At the r2SCAN+rVV10 level, Ag1 Cu1 Ni1 Sn1 [Ama2, orthorhombic] shows an E_f of 0.03 eV per atom. At the HSEsol level, Pb3 Se2 Sn2 Te3(11-20) surface [R3m, rhombohedral] (6.6 Å slab) shows a calculated band-gap energy of 0.87 eV. According to HSE06, a slab model of the (10-11) surface of In4 Ir1 Rh2 (roughly 8 angstroms thick, using the ordered phase's crystallographic axes, outermost indium atoms replaced by aluminum) has a calculated band-gap energy of 0.00 eV. At the r²SCAN level, Ag1 B1 C4 N1 P3 [R3m, rhombohedral] (remark: doubtful) shows a reciprocal of the direction-averaged inverse hole effective mass of 1.588 m_e. At the HISS level, the (10-10) surface of Sc6FeSe2 [P-62m] (12.7 Å film) shows a work function Φ of 3.00 eV. At the PET-OMat-S (machine-learned potential) level, Ga2 In4 P1 Sb5 [C2, monoclinic] shows a Debye temperature Θ_D from the average sound velocity of 141.9 K. At the HSE06 level, Cu2MnSiS4 [I-42m] shows a c44 of 40.06 GPa, a largest atomic spin magnetic moment of 4.484 μB, a ν_VRH of 0.324, a longitudinal sound velocity v_l (polycrystalline) of 5.564 km s⁻¹, a S-wave velocity of the polycrystalline material of 2.839 km s⁻¹ and a Debye temperature Θ_D from the average sound velocity of 356.0 K. Experiment gives Cu2MnSiS4 (Pmn21) an ordered moment of 4.1 μB (for Mn, 2 K, neutron powder diffraction). At the r²SCAN level, a substitutional hydrogen impurity at the oxygen site (site 1 of 2) in O2 Si1 [P6_322, hexagonal] (on 1 of 24 sublattice sites) shows a calculated width of the largest electronic gap close to E_F of 3.516 eV and a calculated HOMO-LUMO energy gap ΔE_HL of 1.728 eV. Measurements on undoped O2 Si1 (α-quartz, P3121) find a band gap of 8.9 eV. According to AM05, Ni2 Sc2 Si1(010) surface [C2/c, monoclinic] (5.0 Å slab) has a near-Fermi-level density of states (DOS, window half-width ≈ 0.2 eV) of 0.820 states/eV per atom. At the r²SCAN level, Al2 Pd1 Pt8 [C2/m, monoclinic] shows an E_f of -0.51 eV per atom. According to HISS, CuMoO4-III (remark: not the ground state) has a largest atomic spin magnetic moment of 0.802 μB. According to DD-RSH-CAM, Ag1 F6 Na2 Tl1 [R3, rhombohedral] has a calculated HOMO-LUMO energy gap ΔE_HL of 5.831 eV.